First-principles data

calcium acetylide (CaC<sub>2</sub>) (space group I4/mmm, No. 139) | r2SCAN + SOC | r2SCAN gap with the coupling 1.66 eV
Ti<sub>3</sub>Au<sub>4</sub>Al<sub>2</sub> (space group P-3m1, No. 164) | r2SCAN | calculated band gap with spin-orbit coupling 0.00 eV
Mg<sub>2</sub>Au<sub>2</sub>Al<sub>3</sub> (space group C2/m, No. 12) | r2SCAN | colour CIELAB (L*) 83 | colour CIELAB (a*) 3 | colour CIELAB (b*) -1 | colour CIELAB (C*) 3
HoRhZn (space group Pnma) | r2SCAN | permittivity at 633 nm (ε1) -1.8 | permittivity at 633 nm (ε2) 23
Pd<sub>3</sub>Al<sub>2</sub> (space group I4/mmm, No. 139) | r2SCAN | mean Bader basin volume (Pd) 19.8 Å³ | mean Bader basin volume (Al) 6.0 Å³
K3TlBi2S6 (space group C2/m) | r2SCAN+rVV10 | hole mass (along b) 1.3 m_e | hole mass (along a) 1.3 m_e
Mg<sub>3</sub>NiAu<sub>4</sub> (space group P4/mmm, No. 123) | r2SCAN | mean Bader basin volume (Mg) 5.6 Å³ | mean Bader basin volume (Ni) 11.7 Å³ | mean Bader basin volume (Au) 25.9 Å³
Li<sub>5</sub>Ni<sub>3</sub>Ti<sub>2</sub>O<sub>10</sub> (space group P-1, No. 2) | HSE06 | sizes of the largest moments within atomic spheres (Ni) 1.66 μB | sizes of the largest moments within atomic spheres (O) 0.15 μB
LiTl<sub>2</sub>Cr<sub>3</sub>F<sub>12</sub> (space group C2, No. 5) | r2SCAN+U shifted to the HSE06 gap | onset of direct absorption at 1 per μm 5.61 eV | calculated onset above band gap 0.67 eV | onset of direct absorption at 10 per μm 7.19 eV | direct absorption at 589 nm 0.00 per μm | efficiency of an ideal solar cell 0.5 μm thick by direct absorption 0.0 %
RbAgMnSe<sub>2</sub> (space group Cmme, No. 67) | r2SCAN+rVV10 | nearest neighbours (Ag–Se) 2.47 Å | nearest neighbours (Mn–Se) 2.54 Å | nearest neighbours (Rb–Se) 3.53 Å
KCaCuF<sub>6</sub> (space group Imma, No. 74) | r2SCAN | electron mass (along b) 2.2 m_e | electron mass (along c) 39 m_e
Ca<sub>2</sub>NiSn<sub>3</sub> (space group Cm, No. 8) | r2SCAN | states at the Fermi level per eV per atom of its element (Ca 3d) 0.47 | states at the Fermi level per eV per atom of its element (Ni 3d) 0.55 | states at the Fermi level per eV per atom of its element (Sn 5s) 0.077 | states at the Fermi level per eV per atom of its element (Sn 5p) 0.49
CaHfCl6 (space group P-31c) | r2SCAN+rVV10 shifted to the HSE06 gap | refractive index at 589 nm (across c) 1.81 | refractive index at 589 nm (along c) 1.79
CuSe2 (space group Pnnm) | r2SCAN | resistivity times mean free path along worst axis 16.2 ×10⁻¹⁶ Ω m²
K<sub>2</sub>GeSeS<sub>2</sub> (space group C2/m, No. 12) | r2SCAN+rVV10 shifted to the HSE06 gap | onset of direct absorption at 1 per μm 3.38 eV | calculated onset above band gap 0.56 eV | onset of direct absorption at 10 per μm 4.10 eV | direct absorption at 589 nm 0.00 per μm | efficiency of an ideal solar cell 0.5 μm thick by direct absorption 1.8 %
Ba<sub>2</sub>Ag<sub>3</sub>ZnAl<sub>4</sub> (space group P-4m2, No. 115) | r2SCAN | width of hyperbolic range 0.00 eV | mean interband ε2 from 800 to 2500 nm 32
Ti3Ir4In (space group P4/mmm) | r2SCAN | reflectance (450 nm) 58 % | reflectance (550 nm) 56 % | reflectance (633 nm) 50 % | reflectance (650 nm) 50 %
ScPt2Zn (space group I4/mmm) | r2SCAN | absorption of a small sphere in water (400 to 700 nm) 16 μm²/μm³ | absorption of a small sphere in water (700 to 1350 nm) 3.6 μm²/μm³
NbPdAu (space group I4mm, No. 107) | r2SCAN | mean Bader charge (Nb) 1.05 e | mean Bader charge (Pd) -0.50 e | mean Bader charge (Au) -0.56 e
Lu<sub>6</sub>Ge<sub>4</sub>O<sub>17</sub> (space group P2/c, No. 13) | r2SCAN | bulk over shear modulus 2.41 | longitudinal sound speed 5.10 km/s | transverse sound speed 2.64 km/s | mean sound speed 2.95 km/s | Debye temperature 369 K | minimum lattice thermal conductivity 1.0 W/(m K)
Sc4P3Se (space group Cmmm) | r2SCAN | formation energy -1.8 eV/atom
ZnTiV(PO<sub>4</sub>)<sub>3</sub> (space group Cc, No. 9) | r2SCAN+U | magnetic moment 0.1 μB/atom
LiTl<sub>2</sub>U<sub>2</sub>S<sub>6</sub> (space group C2/m, No. 12) | r2SCAN+rVV10 | magnetic moment 0.0 μB/atom
Pt<sub>4</sub>GaSn (space group P4/mmm, No. 123) | r2SCAN | electrons per atom (filled shells, Pt 5d) 9.0 | band centre from the Fermi level (filled shells, Pt 5d) -3.08 eV | electrons per atom (filled shells, Ga 4s) 1.2 | band centre from the Fermi level (filled shells, Ga 4s) -7.46 eV | electrons per atom (filled shells, Ga 4p) 2.2 | band centre from the Fermi level (filled shells, Ga 4p) -4.25 eV
MnRh3In2 (space group P-3m1) | r2SCAN | permittivity at 633 nm (ε1) 0.85 | permittivity at 633 nm (ε2) 19
Fe3Se4 (space group C2/m) | r2SCAN | states at the Fermi level per eV per atom of its element (Fe 3d) 0.56 | states at the Fermi level per eV per atom of its element (Se 4p) 0.30
Nb<sub>2</sub>Ru<sub>5</sub>Si (space group Pbam, No. 55) | r2SCAN | plasma frequency 3.50 eV | rms Fermi velocity 3.58 ×10⁵ m/s | resistivity times mean free path 15.2 ×10⁻¹⁶ Ω m² | lowest plasma frequency 2.80 eV | highest plasma frequency 3.85 eV | resistivity times mean free path along best axis 11.6 ×10⁻¹⁶ Ω m²
RhPt<sub>2</sub>Au (space group P4/mmm, No. 123) | r2SCAN | reflectance (450 nm) 67 % | reflectance (550 nm) 70 % | reflectance (633 nm) 73 % | reflectance (650 nm) 73 %
La2Ni4GeAs3 (space group P-4m2) | r2SCAN | mean Bader charge (La) 1.55 e | mean Bader charge (Ni) -0.19 e | mean Bader charge (Ge) -0.18 e | mean Bader charge (As) -0.71 e
zinc(II) sulfide (ZnS) (space group P3m1, No. 156) | r2SCAN | bulk over shear modulus 2.19 | longitudinal sound speed 5.52 km/s | transverse sound speed 2.94 km/s | mean sound speed 3.29 km/s | Debye temperature 363 K | minimum lattice thermal conductivity 0.87 W/(m K) [lab value: ZnS (F-43m): transverse speed of sound 2.78 km/s (from the shear modulus and density); ZnS (phase not stated): Debye temperature 325 K (high-temperature limit); ZnS (sphalerite, F-43m): longitudinal speed of sound 5.31 km/s]
Li(NH<sub>3</sub>)B<sub>3</sub>H<sub>8</sub> (space group Cc, No. 9) | r2SCAN+rVV10 | gap slope with pressure 6.4 meV/GPa | calculated gap slope with log volume -0.07 eV | calculated least direct gap slope with log volume -0.04 eV | hydrostatic bulk modulus 10.2 GPa
La<sub>3</sub>Pd<sub>2</sub>Ga<sub>2</sub> (space group Pbcm, No. 57) | r2SCAN | mean Bader charge (La) 1.27 e | mean Bader charge (Pd) -1.12 e | mean Bader charge (Ga) -0.79 e